Calculated properties

Crystal & Space group & Functional & Average volume per atom [Å³ per atom] & experimental value \\
\hline
trigonal SrCa$_2$Te$_3$ & #164 & PET-OMAD-S (machine-learned potential) & 32.7 & - \\
rutile TiO2 & P42/mnm & rigid-ion Morse (force field) & 10.5 & volume 10.40 Å³/atom (diffraction) \\